Simulation summary

We ran rigid-ion Morse (force field) on orthorhombic Al₂GeO₅ in #63 (remark: doubtful: it relaxed to a cell whose proportions differ from the given one's by over 8%) and found that its lowest optical phonon at the zone centre (negative if imaginary) is 100.7 cm⁻¹.
We ran DFT-r2SCAN on trigonal Zr₂Se in #164 and found that its volume is 22.0 Å³ per atom. When Zr2Se (Pnnm) is measured, the volume is 19.98 Å³/atom (diffraction).
When rhombohedral Pd₅Sn in #155 is calculated with DFT-r2SCAN, the lattice constant a is 4.837 Å, the lattice constant c is 13.89 Å, the density is 11.53 g/cm³ and the mean distance to the nearest neighbour is 2.789 Å.
When hexagonal Hf₂CAs in #194 is calculated with DFT-r2SCAN, the density of states within about 0.2 eV of the Fermi level is 0.425 states/eV per atom.
We ran r2SCAN+D3(BJ) on trigonal TaZrMoS₆ in #156 and found that its lowest optical phonon at the zone centre (negative if imaginary) is 20.27 cm⁻¹.
We ran DFT-PBEsol on Zn2SnGeN4 in I-4 (remark: without LO-TO splitting) and found that its top optical phonon is 698 cm⁻¹.
We ran PET-OMat-S (machine-learned potential) on orthorhombic Cu₃VS₂Te₂ in #35 and found that its lowest optical phonon at the zone centre (negative if imaginary) is 69.66 cm⁻¹.
We ran PET-OMAD-S (machine-learned potential) on Ba3In2Zn in P4/mmm and found that its bulk modulus is 25 GPa.
When Mn in R-3m (+2% biaxial strain in the (0001) plane) is calculated with DFT-HSE06, the calculated band gap is 0.00 eV. As measured, unstrained Mn (P4132) has a band gap of 0 eV (a metal, no gap).
We ran DFT-r2SCAN on hexagonal CaRh₃GaGe in #187 and found that its volume is 17.1 Å³ per atom.
When lithium niobate-type ZnGeO₃ is calculated with PBEsol+U, the calculated smallest direct gap is 2.099 eV.
We ran MACE-MPA-0 (machine-learned potential) on cubic VCu₃ in #225 and found that its volume is 12.6 Å³ per atom.
We ran HSE06+D3(BJ) on orthorhombic PtF₂Br₂ in #65 (remark: doubtful) and found that its hole mass (harmonic mean over directions) is 1.093 m_e.
When tetragonal Na₂LiPSe₄ in #82 is calculated with PET-OMat-S (machine-learned potential), the volume is 25.4 Å³ per atom.
We ran HSEsol+SOC on NbTa3 in P42/mmc and found that its calculated band gap is 0.00 eV.
We ran DFT-PBEsol on rhombohedral ScGaZnO₄ in #160 and found that its lowest optical phonon at the zone centre (negative if imaginary) is 100.7 cm⁻¹, its mean electronic relative permittivity is 4.456, its long-wavelength refractive index (mean over directions) is 2.111 and its birefringence (extraordinary less ordinary index) is -0.022.
When rhombohedral Ca₂PtCu₃ in #166 is calculated with r2SCAN+SOC, the volume is 17.2 Å³ per atom.
We ran DFT-PBEsol on Al2O3 in R3m (-1.2% biaxial strain in the (10-10) plane) and found that its energy relative to the unstrained cell is 2.984 meV/atom and its mean in-plane stress, positive in tension is -4.343 GPa.
We ran TPSS on zinc-blende ZnS and found that its volume is 19.9 Å³ per atom. As measured, it has a volume of 19.09 Å³/atom (diffraction).
We ran DD-r2SCANH on orthorhombic La₂TiO₅ in #63 and found that its calculated band gap is 5.51 eV.
When tetragonal Co₂PtNi in #139 is calculated with DFT-HSE06, the net moment is 1.36 μB per atom.
When tetragonal Sc₃CoNi₂ in #123 is calculated with DFT-PBEsol (remark: without LO-TO splitting), the top optical phonon is 287 cm⁻¹.
We ran PET-OMat-S (machine-learned potential) on rhombohedral La₂CoSn in #160 and found that its volume is 26.2 Å³ per atom.
We ran DFT (LDA) on CsScS2 in P63/mmc (-3% uniaxial strain along [1-100]) and found that its energy relative to the unstrained cell is 5.581 meV/atom and its uniaxial stress, positive in tension is -2.467 GPa.